DFT (r2SCAN) gives the (001) orthorhombic CaGeO3 perovskite surface (slab thickness = 10.5 Å) a calculated smallest direct gap of 2.142 eV. HSEsol gives a sheet of 12H-CdI2 (P-3m1) (1 layer) a calculated smallest direct gap of 3.590 eV. Measurements on CdI2 (P63mc) find a smallest direct gap of 3.8 eV (at an unstated temperature, by optical reflectivity, on a single crystal). HISS+SOC gives CaZnSbH (R-3m) a calculated smallest direct gap of 2.259 eV and a hole mass (harmonic mean over directions) of 0.175 m_e. HSEsol gives an ultrathin sheet of trigonal GeS (P3m1, no. 156) (1L nanosheet) a calculated smallest direct gap of 3.449 eV. Experimentally, bulk GeS (Pnma) has a smallest direct gap of 1.7 eV (single crystal, 20 K, photoreflectance). HISS gives the (11-20) trigonal Al4PAs3 surface (P3m1, no. 156) (slab thickness = 9.9 Å) a calculated smallest direct gap of 2.779 eV. HSE06+D3 gives an ultrathin sheet of monoclinic SbS2 (C2/m, no. 12) (2 ML) a calculated smallest direct gap of 2.009 eV. HSE06+D3(BJ) gives an ultrathin sheet of monoclinic W3Mo2S10 (Cm, no. 8) (2 ML) a calculated smallest direct gap of 2.155 eV. DFT-PBEsol gives the (100) surface of LiCdPSe4 (I-4) (9.3 Å film) a calculated smallest direct gap of 1.906 eV. HISS gives the (100) surface of K2CdGeO4 (I-4) (8.8 Å film) a calculated smallest direct gap of 4.449 eV. hybrid DFT (HSE06) gives the (001) monoclinic CsAuSe3 surface (C2/c, no. 15) (slab thickness = 7.1 Å) a calculated smallest direct gap of 2.521 eV. hybrid DFT (HSE06) gives the (100) triclinic Sr2GeAsSb surface (P-1, no. 2) (slab thickness = 13.5 Å) a calculated smallest direct gap of 1.167 eV. WC predicts that the (001) tetragonal InAs surface (P42/mnm, no. 136) (slab thickness = 6.5 Å) has a calculated smallest direct gap of 0.152 eV. When bulk InAs (cubic, F-43m) is measured, the band gap is 0.36 eV (300 K). DFT (r2SCAN) predicts that the (110) surface of MgCd2Se3 (C2/m) (11.2 Å film) has a calculated smallest direct gap of 1.235 eV. DFT (r2SCAN) predicts that the (100) tetragonal Mg2AgGaS4 surface (I-42m, no. 121) (slab thickness = 14.2 Å) has a calculated smallest direct gap of 1.999 eV. hybrid DFT (HSE06) predicts that the (100) orthorhombic Zn2AlNO2 surface (Cmc21, no. 36) (slab thickness = 14.2 Å) has a calculated smallest direct gap of 3.373 eV. HSE06+D3(BJ) gives an ultrathin sheet of hexagonal SnZnSe2 (P63mc, no. 186) (2 ML) a calculated smallest direct gap of 1.436 eV.